Calculated properties

## Cs4SnS4 in P-43m, under biaxial strain of +1.2% in the (001) plane
GGA-PBEsol results
remark: without LO-TO splitting
highest optical phonon frequency at Γ: 319 cm-1

## TaBGe2 in R3m, on the lattice of VBGe2
GGA-PBE results
density of states within about 0.2 eV of the Fermi energy: 0.276 states/eV per atom
average Fermi velocity: 7.755 10⁵ m/s

## siderite (iron carbonate) in R-3c
r²SCAN results
density of states within about 0.2 eV of the Fermi energy: 0.832 states/eV per atom
near-EF spin polarization: -100 %
largest local spin magnetic moment μ_spin: 3.584 μB
observed: ordered moment 5 μB (calcite type, for Fe, neutron diffraction)

## MnCoB2 in Pmn21
PET-OMat-S (machine-learned potential) results
ΔHf: -0.42 eV/atom

## rock salt zirconium nitride in Fm-3m, uniaxial strain ∥ [001]: +3%
PW91 results
total DOS at the Fermi energy: 0.348 states/eV per atom
average Fermi velocity: 9.758 10⁵ m/s
strain energy per atom: 14.98 meV/atom
axial stress under uniaxial loading (tensile positive): 12.38 GPa

## cobalt(II) iodide, free-standing 2D crystal
rSCAN results
remark: doubtful
electron affinity: 5.00 eV

## In2GaAs2Sb in Imm2
SCAN results
ΔHf: -0.27 eV/atom

## Cr2AlB2 in Cmmm
GGA-PBE results
density of states within about 0.2 eV of the Fermi energy: 0.496 states/eV per atom

## CuSn3O4 in P4mm, under 3 GPa pressure
r²SCAN results
density of states within about 0.2 eV of the Fermi energy: 0.197 states/eV per atom

## KCNTe in Pbcm
WC results
remark: doubtful: it includes the strain energy of another functional's geometry
ΔHf: -0.13 eV/atom

## Ga3SbN4 in P3m1, using the Ga3AlN4 cell parameters
GGA-PBEsol results
theoretical bandgap: 0.00 eV

## MnS2 in Pa-3, spins ferromagnetic
GGA-PBEsol results
length of lattice vector a: 5.435 Å
crystal density: 4.925 g cm⁻³
average nearest-neighbour interatomic distance: 2.259 Å
observed: MnS2 (hauerite, Pa-3): density 3.46 g/cm³ (specific gravity)

## zinc silicon nitride in P3m1, under 6 GPa pressure
LDA results
V/N: 9.9 Å^3/atom

## CdZn5S5Se in P3m1, +1.6% biaxial strain in the (10-10) plane
Stillinger-Weber (force field) results
strain energy per atom: 4.337 meV/atom
half-trace of the in-plane stress tensor (compression negative): 1.994 GPa

## w-boron nitride in P63mc, under biaxial strain of +0.75% in the (0001) plane
PET-OMAD-S (machine-learned potential) results
strain energy per atom: 2.104 meV/atom
half-trace of the in-plane stress tensor (compression negative): 7.529 GPa

## TiSnS4 in Cmmm
PET-OMat-S (machine-learned potential) results
V/N: 21.9 Å^3/atom

## ordered PbHf0.5Ti0.5O3 in P4mm
GGA-PBEsol results
remark: doubtful
electron band mass: 0.94 m₀

## Y2AlN3 in I4/mmm
GGA-PBEsol results
ΔHf: -1.45 eV/atom

## SiGe in Pmma, at 1.5 GPa
GGA-PBEsol results
remark: without LO-TO splitting
highest optical phonon frequency at Γ: 490 cm-1
observed: Si0.5Ge0.5 (diamond-type random alloy, Fd-3m): highest zone-centre phonon 490 cm⁻¹ (film, 300 K, Raman scattering)

## Ag9InSnSb in P4mm, uniaxial strain ∥ [110]: +1.6%
GGA-PBEsol results
density of states within about 0.4 eV of the Fermi energy: 0.311 states/eV per atom

## ordered W0.25Mo0.75S2 in P-6m2
LDA results
remark: doubtful: it includes the strain energy of another functional's geometry
ΔHf: -1.08 eV/atom

## BiTaP2Cl2 in P-6m2
r²SCAN+D3(BJ) results
crystal density: 6.869 g cm⁻³
average nearest-neighbour interatomic distance: 2.725 Å
length of lattice vector a: 3.213 Å
unit-cell edge length c: 14.13 Å
⟨d⟩ from the Bi site to its 6 NNs: 2.901 Å

## ZrVSe4 in P4/mmm
GGA-PBEsol results
crystal density: 5.997 g cm⁻³
average nearest-neighbour interatomic distance: 2.714 Å
length of lattice vector a: 4.459 Å
unit-cell edge length c: 6.381 Å
⟨d⟩ from the V site to its 4 NNs: 2.699 Å

## ordered In0.5Al0.5Sb in P3m1
GGA-PBEsol results
crystal density: 5.023 g cm⁻³
average nearest-neighbour interatomic distance: 2.710 Å
length of lattice vector a: 4.470 Å
unit-cell edge length c: 7.360 Å
⟨d⟩ from the In site to its 4 NNs: 2.792 Å

## bismuth sulfide in R-3m, under biaxial strain of -1.5% in the (0001) plane
r²SCAN+D3(BJ) results
lowest zone-center optical phonon frequency (negative if imaginary): 42.29 cm-1

## MgPdZn in Imma
GGA-PBEsol results
V/N: 15.9 Å^3/atom

## ordered Ba0.5Ca0.5Si2 in P2/m, uniaxial strain ∥ [010]: -1%
PET-OMAD-S (machine-learned potential) results
V/N: 22.7 Å^3/atom

## Li3N-type sodium nitride, +3.38% shear deformation between [0001] and [1-100]
r²SCAN results
remark: doubtful
density of states within about 0.2 eV of the Fermi energy: 0.071 states/eV per atom

## stannous fluoride in Fm-3m
r²SCAN results
remark: doubtful: it includes the strain energy of another functional's geometry
relative energy E_rel (reference: P41212 structure): 114.2 meV/atom

## Ba2HfZrO6 in P4/mmm
GGA-PBEsol results
ΔHf: -3.44 eV/atom

## niobium pentoxide in Pmmn, under biaxial strain of +1.2% in the (001) plane
SevenNet-l3i5 (machine-learned potential) results
V/N: 14.9 Å^3/atom
observed: unstrained Nb2O5 (C2/c): volume 11.91 Å³/atom (diffraction)

## FeNbO2Se2 in P2/m, spins ferromagnetic
HSE06 results
theoretical bandgap: 0.00 eV